DFT results

ZnCN2 (space group I-42d) by DFT-HSE06 -> lattice parameter a 8.950 angstrom, unit cell dimension c 5.367 angstrom; vs observed: a = 8.805, c = 5.433 Å (293 K, diffraction)